Cd2PI (P3m1) was studied in PBEsol, where its incompressibility equals 28 GPa.
Within MACE-MPA-0 (machine-learned potential), monoclinic VTiSi2 (No. 11) is found to have a wavenumber of the lowest-lying optical phonon at the Brillouin zone centre (negative if imaginary) of 135.0 cm^-1.
Within PBE, Lu3Fe13C2 (P6/mmm) is found to have a magnetization M of 1.3 μB/atom.
Hf3CN2 (Immm) (on the lattice of Ti3CN2) was studied in PBEsol, where its ⟨dNN⟩ equals 2.115 Å and its mean distance d_avg of the 6 nearest atoms from the Hf site equals 2.117 Å.
Within r2SCAN, orthorhombic InAl5P2As4 (No. 25) (under biaxial strain of +1.2% in the (010) plane) is found to have a calculated direct band gap of 1.735 eV.
Within HSE06@PBE, fluorite ZrO2 is found to have a calculated direct band gap of 5.708 eV. Experiment gives ZrO2 (monoclinic, P21/c) a smallest direct gap of 5.3 eV (electron energy loss spectroscopy).
trigonal Ga2AlN2P (No. 156) (under biaxial strain of +0.75% in the (0001) plane) was studied in PET-MAD-S 1.6 (machine-learned potential), where its cell volume per atom equals 14 A^3/atom.
Within PBEsol, Ta2MoOs (Fm-3m) (+3% biaxial strain in the (001) plane) is found to have a D(E) averaged from about 0.2 eV below to about 0.2 eV above EF of 0.298 states/eV per atom, an average Fermi velocity of 4.746 10⁵ m/s, an elastic strain energy of 49.19 meV atom⁻¹ and an average in-plane normal stress (+ tensile, − compressive) of 15.64 GPa.
Within PBE+D3(BJ), paraguanajuatite (Bi2Se3) is found to have a stiffness matrix element C33 of 45.70 GPa, a stiffness matrix element C44 of 28.66 GPa and a Poisson's ratio from the Hill-averaged bulk and shear moduli of 0.243.
orthorhombic Zn3SeTe2 (No. 36) (under biaxial strain of +4.5% in the (001) plane) was studied in vdW-DF-cx, where its calculated band-gap energy equals 0.7 eV.
Within PBE0, trigonal InBNP (No. 156) (constrained to the GaBNP lattice) is found to have a calculated band-gap energy of 2.0 eV.
Within PET-OMat-S (machine-learned potential), trigonal Mg2CdCu3O6 (No. 156) is found to have a cell volume per atom of 10 A^3/atom.
tetragonal PbTi2ZrO6 (No. 123) was studied in PBEsol, where its D(E) averaged from about 0.2 eV below to about 0.2 eV above EF equals 0.320 states/eV per atom.
tetragonal CsPbBr2I (No. 123) (-1.6% uniaxial strain parallel to [110]) was studied in PBEsol, where its a-axis lattice constant equals 5.867 Å, its lattice constant c equals 6.286 Å, its crystallographic density Dx equals 4.812 g/cm^3, its ⟨dNN⟩ equals 3.207 Å, its shortest I nearest-neighbour distance equals 3.143 Å and its distance from I to its farthest first-shell neighbor equals 3.143 Å.
Within SevenNet-0+D3(BJ) (machine-learned potential), trigonal WMoS2Te2 (No. 156) (under biaxial strain of +1.5% in the (0001) plane) is found to have an elastic strain energy of 4.945 meV atom⁻¹ and an average in-plane normal stress (+ tensile, − compressive) of 2.531 GPa.
Within RPBE, Rh2O3(II)-type Ga2O3 is found to have a calculated direct band gap of 2.826 eV. Measurements on Ga2O3 (β, C2/m) find a smallest direct gap of 4.9 eV (ARPES).
orthorhombic MnAsS (No. 62) was studied in MACE-MPA-0 (machine-learned potential) (remark: not the ground state), where its wavenumber of the lowest-lying optical phonon at the Brillouin zone centre (negative if imaginary) equals 39.36 cm^-1.
rhombohedral Hf3W3Ga2 (No. 155) was studied in PET-OMat-S (machine-learned potential), where its cell volume per atom equals 18 A^3/atom.
tetragonal MoGeSi (No. 107) (-1.5% uniaxial strain parallel to [001]) was studied in PBE (remark: doubtful), where its D(E) averaged from about 0.2 eV below to about 0.2 eV above EF equals 0.099 states/eV per atom.
A sheet of PbSnCl4 (+1% uniaxial strain along a shortest lattice vector) was studied in PBEsol, where its E_vac − E_VBM equals 6.6 eV.
Within PBEsol, tetragonal Mg2Zn3O5 (No. 119) (under uniaxial strain of +1.5% in the [001] direction, other dimensions fixed) is found to have an elastic strain energy of 1.150 meV atom⁻¹ and a stress along the uniaxial loading direction (positive for tension) of 2.321 GPa.
monoclinic MoV3Se8 (No. 12) (under biaxial strain of -1.6% in the (001) plane) was studied in PBEsol, where its cell volume per atom equals 18 A^3/atom.
Within rev-vdW-DF2, tetragonal CuSnO2 (No. 99) (remark: doubtful) is found to have a D(E) averaged from about 0.2 eV below to about 0.2 eV above EF of 0.410 states/eV per atom.
Within LDA, monoclinic MgZn2O3 (No. 8) (under biaxial strain of -2% in the (001) plane) is found to have a directionally averaged hole effective mass (harmonic mean) of 0.721 mₑ.
tetragonal HfZrO4 (No. 115) (at a pressure of 9 GPa) was studied in PBEsol, where its wavenumber of the lowest-lying optical phonon at the Brillouin zone centre (negative if imaginary) equals 126.8 cm^-1.
cristobalite-type BAsO4 (under biaxial strain of -1.5% in the (110) plane) was studied in PBEsol, where its static relative permittivity equals 6.
Within GW (G0W0@LDA), tetragonal Cs2ClBr (No. 123) (biaxially strained by +3.6% in the (001) plane, cell otherwise fixed) is found to have a calculated band-gap energy of 6.8 eV.
monoclinic V6CN5 (No. 10) was studied in r2SCAN, where its shortest N nearest-neighbour distance equals 2.047 Å and its distance from N to its farthest first-shell neighbor equals 2.114 Å.
Within revPBE, GaTaC2 (P3m1) is found to have a calculated band-gap energy of 0.0 eV.
rock salt TiN (No. 225) (under biaxial strain of +1.5% in the (001) plane) was studied in GFN1-xTB (tight binding) (remark: without LO-TO splitting), where its highest phonon wavenumber at q = 0 (without LO–TO splitting) equals 320 cm^-1.
monoclinic NaCu2VF7 (No. 12) was studied in PBE+U, where its cell volume per atom equals 14 A^3/atom.
cubic PtSi (No. 198) was studied in PW91, where its D(E) averaged from about 0.2 eV below to about 0.2 eV above EF equals 0.229 states/eV per atom.